Cd2SiO4 (space group I4/mmm) by r2SCAN (remark: doubtful: it includes the strain energy of another functional's geometry) → energy of formation -1.76 eV per atom
Pt3NiGeSi3 (space group Pm) by PET-OMat-S (machine-learned potential) → energy of formation -0.56 eV per atom
Mg3O4Sn (space group #8) by PBEsol (remark: doubtful) → hole mass (harmonic mean over directions) 5.396 m_e
PbS (space group #225), on the lattice of PbSe by GW (G0W0@PBE) → theoretical band gap 1.10 eV [measured: unstrained PbS (Fm-3m): band gap 0.41 eV (direct)]
ordered In0.75Ga0.25P (space group #215), -2% uniaxial strain along [111] by PET-MAD-S 1.6 (machine-learned potential) → energy relative to the unstrained cell 3.635 meV/atom, uniaxial stress, positive in tension -2.352 GPa
ordered Si0.5Ge0.25Sn0.25 (space group #160), +4.5% shear strain between [11-20] and [0001] by SCAN → density of states within about 0.2 eV of the Fermi level 0.041 states/eV per atom
SSe2Zn3 (space group #156) by PBE (remark: without LO-TO splitting) → top optical phonon 295 cm⁻¹
ordered In0.5Ga0.5N (space group #156), P3m1 order with 38% unlike pairs by PBEsol → density 6.586 g/cm³, mean distance to the nearest neighbour 2.001 Å, lattice constant a 3.354 Å, lattice constant c 22.00 Å
ordered InSe0.875S0.125 (space group #8) by r²SCAN+D4 (remark: doubtful: it includes the strain energy of another functional's geometry) → energy of formation -0.68 eV per atom
Sc3AlN4 (space group C2/m) by PBEsol → volume 10.5 Å³ per atom
tetragonal BaO3Ti by SevenNet-l3i5+D3(BJ) (machine-learned potential) → energy relative to the Amm2 structure 1.45 meV/atom
CdFe2O6Sr3 (space group #12), -1.6% biaxial strain in the (100) plane by PBE → longest distance from Sr to its first shell of neighbours 2.743 Å, strain normal to the (100) plane 1.291 %
ordered W0.5Mo0.5Se2, 2D sheet, +3% biaxial strain in its plane by PBE+SOC → electron affinity 4.24 eV
Hf3VCN3 (space group Amm2), no spin by LDA (remark: doubtful: it includes the strain energy of another functional's geometry) → energy relative to the ferromagnetic start -29.50 meV per V atom
CdMg2O4Zn (space group #156), +2% biaxial strain in the (11-20) plane, other dimensions held by WC → theoretical band gap 0.82 eV
GeHf2O3 (space group #187) by PBEsol → energy of formation -2.10 eV per atom
ordered Ga0.2Al0.8P (space group #8) by PET-OMAD-S+D3(BJ) (machine-learned potential) → shear modulus (Hill average) 42.80 GPa, Young's modulus (Hill average) 110.3 GPa, Poisson's ratio (Hill average) 0.289, Vickers hardness (empirical estimate) 6.463 GPa, longitudinal speed of sound in a polycrystal 7.202 km/s, transverse speed of sound in a polycrystal 3.926 km/s
AlIn3P4 (space group P-43m) by r²SCANh → theoretical smallest direct gap 2.068 eV [measured: AlIn3P4 (alloy, P63mc): band gap 2.05 eV (nanostructure, 300 K, cathodoluminescence)]
ordered Hf0.25Zr0.75Si (space group #6) by MACE-MPA-0 (machine-learned potential) → shear modulus (Hill average) 103.1 GPa, Young's modulus (Hill average) 251.5 GPa, Poisson's ratio (Hill average) 0.219, longitudinal speed of sound in a polycrystal 6.534 km/s, transverse speed of sound in a polycrystal 3.919 km/s, elastic Debye temperature 497.7 K
Nb2P3Ta (space group #43), +1.5% shear strain between [010] and [001] by PBE → energy relative to the unstrained cell 1.167 meV/atom, shear stress 1.591 GPa
C4Ta2TiV (space group #10), +2% biaxial strain in the (010) plane, other dimensions held by PBEsol → density of states within about 0.2 eV of the Fermi level 0.408 states/eV per atom, energy relative to the unstrained cell 17.88 meV/atom, mean in-plane stress, positive in tension 13.95 GPa
Bi2FeO6Sc (space group #146), on the lattice of Bi2FeAlO6 by PBE (remark: doubtful) → net moment 0.27 μB per atom
GaN, +2% biaxial strain in the (0001) plane by Tersoff (force field) → energy relative to the unstrained cell 11.67 meV/atom, mean in-plane stress, positive in tension 8.015 GPa
CMoNZr (space group #160) by PBE → energy of formation -0.74 eV per atom
AsGa6P5 (space group #156) by PBE+D3 → theoretical smallest direct gap 1.003 eV
F3In (space group #221) by PBE → static permittivity 6.0
ordered InP0.5Sb0.5 (space group #156), on the lattice of In2PAs by MACE-MPA-0 (machine-learned potential) (remark: without LO-TO splitting) → top optical phonon 321 cm⁻¹
BFeNi (space group #46) by PET-OMat-S (machine-learned potential) (remark: without LO-TO splitting) → top optical phonon 502 cm⁻¹
ordered Sc0.8Al0.2N (space group #71), +3% biaxial strain in the (001) plane by r2SCAN → theoretical band gap 0.59 eV
GeO4Ti (space group #65), at 5 GPa by PBEsol → theoretical band gap 1.25 eV
TaMo (space group Cmmm) by PBE → lowest optical phonon at the zone centre (negative if imaginary) 167.3 cm⁻¹
SSeSn, 2D sheet by LDA → ionization potential 6.28 eV